Simulation summary

When Y3InN4 (space group R-3m, No. 166) is calculated with LDA, the volume per atom is 13.5 Å^3/atom.

When FeNi2O4 (space group Fd-3m, No. 227) (-2.25% equibiaxial strain in (001)) is calculated with PBEsol (remark: doubtful), the D_calc is 6.256 g/cc, the mean nearest-neighbour (NN) spacing is 1.825 Å, the minimum first-shell distance around Ni is 1.943 Å, the maximum distance from Ni to its first-shell neighbors is 1.996 Å and the ε_⊥ (normal to the (001) plane) is 3.396 %.

We ran rev-vdW-DF2 on MoSbI (space group P-6m2, No. 187) (at 1.5 GPa) and found that its volume per atom is 23.6 Å^3/atom.

When inverse perovskite Ti3AlN is calculated with PBEsol, the unit cell dimension a is 4.086 Å, the D_calc is 4.494 g/cc, the mean nearest-neighbour (NN) spacing is 2.212 Å, the minimum first-shell distance around Al is 2.889 Å and the maximum distance from Al to its first-shell neighbors is 2.889 Å. In experiments on Ti3AlN (Pm-3m), a = 4.112 Å (cubic).

We ran MACE-MPA-0 (machine-learned potential) on ScTiIr6B (space group F-43m, No. 216) and found that its Voigt–Reuss–Hill shear modulus is 134.9 GPa, its Young's modulus (Voigt–Reuss–Hill average) is 349.3 GPa, its elastic stiffness constant C11 is 455.4 GPa, its elastic stiffness constant C12 is 196.9 GPa and its elastic stiffness constant C44 is 138.8 GPa.

We ran PET-MAD-S 1.6 (machine-learned potential) on a free-standing 2D crystal of WSeS (uniaxial ε = +0.75% along the shortest lattice translation) and found that its strain energy per atom is 0.652 meV atom⁻¹ and its uniaxial stress as force per unit width (positive for tension) is 0.925 N/m.

We ran CHGNet 0.3.0 (machine-learned potential) on TiNBr (space group Cmmm) (at 6 GPa) (remark: doubtful: it relaxed to a cell whose proportions differ from the given one's by over 8%) and found that its volume per atom is 16.4 Å^3/atom. In experiments on TiNBr (Pmmn) at ambient pressure, the volume is 18.26 Å³/atom (diffraction).

When MgSiPAs (space group R3m, No. 160) is calculated with PBE+D3(BJ), the theoretical energy gap is 0.00 eV.

When ferroelectric LiTaO3 (-1.2% equibiaxial strain in (11-20)) is calculated with HSE06@PBE, the theoretical minimum direct energy gap is 5.818 eV. As measured, unstrained LiTaO3 (R3c) has a smallest direct gap of 4.9 eV (298 K).

We ran r2SCAN on alpha-MoGe2 (+2% strain applied along the [001] axis) and found that its unit cell dimension a is 6.327 Å, its b-axis lattice constant is 3.444 Å, its c lattice constant is 8.750 Å, its D_calc is 8.404 g/cc, its mean nearest-neighbour (NN) spacing is 2.605 Å and its minimum first-shell distance around Ge is 2.543 Å. Measurements on MoGe2 (Pnma) find a = 6.343, b = 3.451, c = 8.582 Å (diffraction, on the paper's own axes). Measurements on unstrained MoGe2 (β, MoSi2 type, I4/mmm) find a density of 8.91 g/cm³ (X-ray).

We ran PBE on CuAu-ordered Ga2PAs (space group P-4m2) (-3% biaxial strain in the (001) plane, other dimensions held) and found that its strain energy per atom is 22.28 meV atom⁻¹ and its average in-plane normal stress (+ tensile, − compressive) is -5.623 GPa.

When TaMnCoAl (space group F-43m) (+1.5% uniaxial strain along [110], other dimensions held) is calculated with PBE, the strain energy per atom is 3.295 meV atom⁻¹ and the axial stress under uniaxial loading (tensile positive) is 5.433 GPa.

When a sheet of W3Se5S (+2% biaxial strain in its plane) is calculated with Stillinger-Weber (force field), the strain energy per atom is 11.35 meV atom⁻¹ and the mean in-plane 2D stress (positive = tensile) is 2.842 N/m.

When Nb4CrN5 (space group R-3m, No. 166) is calculated with LDA, the N(E) within ~0.2 eV of E_F is 0.475 states/eV per atom, the spin polarisation near the Fermi level is -7.96 % and the largest on-site spin moment is 1.668 Bohr magnetons.

We ran PBEsol on EuIn2Si2 (space group P4mm, No. 99) (uniaxial strain ∥ [001]: +2.4%, transverse dimensions constant) and found that its total magnetic moment per atom is 1.38 Bohr magnetons per atom.

We ran HSE06@PBE on Rb3Ge3Br2ClI6 (space group Cm, No. 8) (+0.75% equibiaxial strain in (001)) and found that its theoretical minimum direct energy gap is 0.938 eV.